Formula  Symmetry  Case  Method  Calculated widest gap near the Fermi level [eV]  Calculated gap between filled and empty levels [eV]  expt.
N8 Si5 Zr1  I-4  -  HSE06@PBE  4.633  4.633  -
α-cristobalite GeO2  P41212  Si substituting for Ge, 1 in 8  HSE06@PBE  5.511  5.511  undoped GeO2 (rutile, P42/mnm): band gap 4.68 eV (10 K, optical absorption)